Simulation summary

According to DFT (r2SCAN), Sc2Fe3Os (No. 194) has a mean atomic volume of 15.1 A^3/atom. At the PBE0 level, Na2LiRhH4 (No. 139) shows a mean atomic volume of 10.9 A^3/atom. At the DFT (r2SCAN) level, LaFeTcO6 (No. 1) shows a mean atomic volume of 12.6 A^3/atom. At the DFT (r2SCAN) level, Tl2AlF5 (No. 123) shows a mean atomic volume of 18.2 A^3/atom. In experiments on Tl2AlF5 (Cmcm), the volume is 19.32 Å³/atom (diffraction).